{"formula": "hexagonal W₂MoReS₈", "sg": "P-6m2", "case": "at p = 1.5 GPa", "xc": "GFN1-xTB (tight binding)", "remark": "doubtful: it relaxed to a cell whose proportions differ from the given one's by over 8%", "calculated Eg [eV]": 0.0}
{"formula": "tetragonal SrCaTi₂O₆", "sg": "P4mm", "xc": "PBEsol", "calculated Eg [eV]": 1.8}
{"formula": "monoclinic CsAuBr₂Cl", "sg": "Cm", "xc": "HSE06@PBE", "remark": "doubtful: the step to a band edge, which was taken from another method's bands, may not hold here", "calculated Eg [eV]": 0.7}
{"formula": "anatase (TiO₂)", "case": "under biaxial strain of +3% in the (100) plane, other dimensions fixed", "xc": "r2SCAN", "calculated Eg [eV]": 2.5, "expt.": "unstrained TiO2 (anatase, I41/amd): band gap = 3.2 eV"}
{"formula": "ScTiN2", "sg": "Pmmn", "case": "+1% uniaxial strain along [010]", "xc": "PBE", "calculated Eg [eV]": 0.0}
{"formula": "GeBi4Te7", "sg": "P-3m1", "case": "-3% biaxial strain in the (0001) plane", "xc": "HSE03", "calculated Eg [eV]": 0.7, "expt.": "unstrained GeBi4Te7 (P-3m1): band gap = 0.21 eV (electrical resistivity)"}
{"formula": "hexagonal HfLu", "sg": "P-6m2", "case": "lattice parameters set to HfZr values", "xc": "LDA", "calculated Eg [eV]": 0.0}
{"formula": "cubic Li₃NbS₄", "sg": "P-43m", "case": "under biaxial strain of +1.5% in the (001) plane", "xc": "PBEsol", "calculated Eg [eV]": 2.8}
{"formula": "BSb", "case": "2D sheet", "xc": "HSE06@PBE", "calculated Eg [eV]": 0.6}
{"formula": "cubic AlSb", "sg": "F-43m", "xc": "GW (G0W0 from PBEsol)", "calculated Eg [eV]": 1.7, "expt.": "band gap = 1.6 eV (zincblende, 0 K)"}
{"formula": "rhombohedral Hg₇S₄Se₃", "sg": "R3m", "case": "lattice parameters set to Cd₇S₄Se₃ values", "xc": "PBEsol", "calculated Eg [eV]": 0.0}
{"formula": "TiSiO4", "sg": "Cmmm", "case": "+2% uniaxial strain along [001]", "xc": "PBE0", "calculated Eg [eV]": 3.4}